We ran r²SCAN on a (10-11)-oriented surface of Ir3LaSiB [P-6m2, No. 187] and found that its surface energy per unit area is 1.50 J/m2.
We ran r2SCAN+rVV10 on MgAs2P2 [P41212, No. 92] and found that its E_form is -0.32 eV atom⁻¹.
When RbGeF3 [Pna21, No. 33] is calculated with DD-r2SCANH with spin-orbit coupling, the excess of the smallest direct bandgap over the fundamental bandgap at the DD-r2SCANH level is 0.02 eV.
When InIr2Ta2Sb [P-4m2, No. 115] (temperature: 300) is calculated with Boltzmann equation in r2SCAN+rVV10, the isotropically averaged lattice contribution to the thermal conductivity at 300 K (vdW-corrected r2SCAN) is 16.8 W/mK, the lattice thermal conductivity along the least conductive direction at 300 K (BTE, r2SCAN) is 16.28 W/mK, the lattice thermal conductivity anisotropy ratio κ_max/κ_min at 300 K (BTE, r2SCAN) is 1.05, the mean ratio of phonon line width to phonon frequency at 300 K (DFT-BTE, r2SCAN) is 0.35 % and the fraction of the phonon thermal conductivity carried by interband tunneling at 300 K (r2SCAN BTE) is 0.36 %.
When a (011)-oriented surface of Tl2Sb2O9P2 [P21/c, No. 14] is calculated with GGA-PBEsol, the surface energy per unit area is 0.17 J/m2.
Measurements on YTaO4 (P2/c) find a volume of 12.22 Å³/atom (diffraction). When M-yttrium orthotantalate [C2/c, No. 15] is calculated with r²SCAN, the mean atomic volume is 12.3 Å³ per atom.
When SnGeTe2 [R3m] is calculated with HSE06, the calculated band gap is 0.57 eV.
When a (104)-oriented surface of potassium iron disulfide (KFeS2) [Pbca, No. 61] is calculated with r²SCAN, the surface energy per unit area is 0.57 J/m2.
We ran r²SCAN on a (010)-oriented surface of TcNb9Hf2 [C2/m, No. 12] and found that its surface energy per unit area is 2.17 J/m2.
When a (010)-oriented surface of PdOsZrHfSb2 [Pmm2, No. 25] is calculated with r²SCAN (remark: may be polar), the surface energy per unit area is 1.69 J/m2.
When osmium disilicide (OsSi2) [C2/m, No. 12] is calculated with GGA-PBEsol, the minimum plasma frequency over all directions is 1.08 eV, the maximum plasma frequency over all directions is 2.13 eV, the Drude plasma frequency for E ∥ a is 1.39 eV, the unscreened plasma frequency along b is 1.32 eV, the ω_p,c is 2.13 eV and the rms Fermi velocity is 3.15 10⁵ m/s.
When Ta3AsSe2 [P-62m, No. 189] is calculated with GGA-PBEsol, the theoretical density is 12.56 g/cm³, the signed distance to the hull of all other phases (positive above) is 187 meV per atom and the total density of states (TDOS) at E_F is 0.53 per eV per atom.
In experiments on LuTlTe2 (R-3m), the density is 7.73 g/cm³ (α-NaFeO2 type, X-ray density). We ran r2SCAN+rVV10 on LuTlTe2 [R-3m, No. 166] and found that its theoretical density is 7.94 g/cm³, its signed distance to the hull of all other phases (positive above) is -51 meV per atom and its E_coh is 4.12 eV atom⁻¹.
We ran r2SCAN+rVV10 on Cd4Ge3SiAs8 [P-4, No. 81] and found that its theoretical density is 5.46 g/cm³, its signed distance to the hull of all other phases (positive above) is 0 meV per atom and its E_coh is 3.07 eV atom⁻¹.
When Hf3Si2N3 [I4/mmm, No. 139] is calculated with GGA-PBEsol, the theoretical density is 10.46 g/cm³, the signed distance to the hull of all other phases (positive above) is 209 meV per atom and the total density of states (TDOS) at E_F is 0.15 per eV per atom.
We ran r2SCAN+rVV10 on a (0001)-oriented surface of trifluorosulfonium tetrafluoroborate ((SF3)(BF4)) [R3m, No. 160] and found that its surface energy per unit area is 0.11 J/m2.
We ran r²SCAN on Ag5Ti2B2 [Pmmn, No. 59] and found that its mean atomic volume is 14.4 Å³ per atom.
We ran r²SCAN on Ag9Ti4C3 [R-3m, No. 166] and found that its e-ph-limited resistivity at 300 K, minimised over current direction is 7.60 μΩ·cm.
When Sr2Ca2Bi3PaO12 [P1] (wavelength: 580, thickness: 600, diameter: 10, bias: 0.5, gap: HSE06, bands: semilocal) is calculated with a photodiode's simulation (drift-diffusion, with HSE06's gap and AMSET on r2SCAN's bands), the photodiode 3 dB bandwidth is 8.60 GHz, the QE at 580 nm is 100 %, the bandwidth-efficiency product is 8.59 GHz and the saturation photocurrent density is 2579.5 A/cm².
We ran r2SCAN, with independent particles on Al3BeLaCaSi4 [P3m1, No. 156] and found that its k_film(365 nm) is 2.67 and its film RI at 365 nm is 3.58.
When dicalcium iron hexahydride (Ca2FeH6) [Fm-3m, No. 225] is calculated with r²SCAN, the bulk modulus B_0 is 63 GPa.
We ran r²SCAN on CsRbHfO3 [C2/c] and found that its E_form is -2.68 eV atom⁻¹.
When ordered Mg0.75Zn0.25O [Pm-3m, No. 221] (temperature: 300, grain: 20) is calculated with r²SCAN, the phonon thermal conductivity κ_ph in the direction where it is highest, from the Boltzmann equation with r2SCAN at 300 K is 23.26 W/mK, the r2SCAN-BTE orientationally averaged lattice thermal conductivity at 300 K in the isotopically pure limit is 24.14 W/mK, the four-phonon scattering rate of heat-carrying phonons normalized to their total rate at 300 K (Boltzmann equation, r2SCAN functional) is 7.9 %, the Λ at κ_cum/κ_L = 0.5 (r2SCAN phonon BTE, 300 K) is 150.4 nm, the κ_L along a at 300 K (BTE, r2SCAN) is 23.26 W/mK and the κ_lat,b (300 K, BTE, r2SCAN) is 23.26 W/mK.
When GaLaO [P4/nmm, No. 129] is calculated with r²SCAN, the highest magnetic moment on any atom is 0.13 Bohr magnetons, the magnetisation μ_0M is 0.00 T, the magnitude of the spin polarisation P at the Fermi energy is 0.00 % and the energy gain of the FM state over the most stable alternative spin configuration is -16.9 meV per magnetic atom.
We ran r²SCAN on SrBa2C6F5 [P3m1, No. 156] and found that its ΔR between polarizations at 633 nm is 71 points, its avg. imaginary dielectric constant from band-to-band transitions (800–2500 nm) is 0.1, its average C_abs/V of a small sphere in water (λ = 700–1350 nm) is 40.9 μm² per μm³ and its average C_abs/V of a small sphere in water (λ = 400–700 nm) is 3.9 μm² per μm³.
We ran r²SCAN on Nb6InS8 [P-6, No. 174] and found that its mean atomic volume is 18.3 Å³ per atom.
We ran GGA-PBEsol on Sn2Y5Te5 [I4/mmm, No. 139] and found that its modulus of elasticity in shear is 33 GPa and its E is 83 GPa.
We ran r²SCAN on Sc4NiN4H [I4/mmm, No. 139] (remark: the magnetic order is undecided) and found that its net magnetization is 0.10 Bohr magnetons per atom.
We ran r2SCAN, from the Fermi surface on Sc3TeSe [P63mc, No. 186] and found that its ⟨ω_p⟩ is 1.58 eV.
We ran r2SCAN, from the optical spectrum on Ti2LiO4 [Imm2, No. 44] and found that its Drude plasma frequency is 2.98 eV.
We ran r2SCAN+rVV10 on the (02-21) surface of PbHfS3 [R3c] and found that its surface energy per unit area is 0.70 J/m2.
We ran perturbation theory (r2SCAN) on full-Heusler TiFe2Ge (temperature: 300, bands: hse06, carriers: electrons, doping: 19) and found that its high-frequency dielectric constant used as input to AMSET is 28.4.